First-principles data

wurtzite BP was studied in LDA, where its computed energy band gap equals 0.9 eV. As measured, BP (F-43m) has a band gap of 2.0 eV (300 K).
Cu2GaInSe4 (I-4) was studied in PBEsol, where its unit-cell edge length a equals 5.674 angstrom, its c-axis lattice parameter equals 11.38 angstrom, its density equals 5.689 g/cm3 and its mean nearest-neighbour (NN) spacing equals 2.426 angstrom.